## R-Nb2O5 (C2/m)
HSE06@PBE results
calculated band gap: 4.1 eV
experimental value: Nb2O5 (phase not stated): band gap 3.4 eV (approximate)

## hexagonal LiO, +0.5% [11-20] uniaxial strain
PBE results
calculated band gap: 2.2 eV
experimental value: unstrained LiO (P63/mmc): optical gap 3.0 eV (powder, 295 K, UV/Vis diffuse reflectance)

## hexagonal diamond Si (P63/mmc)
HSE06 results
calculated band gap: 1.3 eV
experimental value: band gap 1.2 eV (4-layer polytype, optical transmission)

## scheelite-type ZrSiO4, under biaxial strain of -0.5% in the (001) plane
PBE results
calculated band gap: 4.2 eV
experimental value: unstrained ZrSiO4 (I41/amd): band gap 7.1 eV (estimate from synchrotron-excited luminescence spectra)

## AlKTe2 (I4/mcm), under biaxial strain of -2% in the (001) plane
PBE0 results
calculated band gap: 3.0 eV

## InBAsP (Pmm2)
HSE06 results
calculated band gap: 0.0 eV

## cuprite Cu2O
LDA results
calculated band gap: 0.6 eV
experimental value: band gap 2.0 eV (cuprite)

## Al2ScYN4 (Pmm2), -1.5% [100] uniaxial strain
LDA results
calculated band gap: 0.6 eV